NbTaAl10 (R-3, #148) / GGA-PBEsol / E_f: -0.22 eV atom⁻¹
BaHfNi4Al6 (P6/mmm, #191), (0001)-plane biaxial strain: -1.2% / GGA-PBEsol / mean atomic volume: 15.6 Å^3/atom
LaYSc2O6 (P-3m1, #164) / DFT-LDA / mh* (harmonic average over directions): 1.506 m_e
LaYAl2O6 (P-3m1, #164) / GGA-PBE / cell length a: 3.611 Å / cell parameter along the c axis: 11.40 Å / crystallographic density Dx: 4.871 g/cm3 / average distance from each atom to its closest neighbor: 1.959 Å
SnGeSi2O8 (Pm, #6) / vdW-DF-cx / mh* (harmonic average over directions): 1.419 m_e
In2GeSiO7 (Cm) / MACE-MPA-0 (machine-learned potential) / bulk modulus B: 129 GPa
rock-salt barium monosulfide (Fm-3m, #225) / rSCAN / mean atomic volume: 33.3 Å^3/atom [measured: volume = 32.58 Å³/atom (diffraction)]
TaV2NbSi4 (Pmmm, #47), at 8 GPa / WC / density of states within about 0.2 eV of the Fermi energy: 0.616 states/eV per atom